DFT results

## M-type LuTaO4 [C2/c]
an estimate of Ce³⁺'s light (PBEsol ΔSCF and a learned potential's force constants, scaled to measurement) results
estimated energy of Ce³⁺'s 5d-4f emission: 2.70 eV

## elpasolite Cs₂LiLuCl₆
an estimate of Ce³⁺'s light (PBEsol ΔSCF and a learned potential's force constants, scaled to measurement) results
estimated energy of Ce³⁺'s 5d-4f emission: 3.50 eV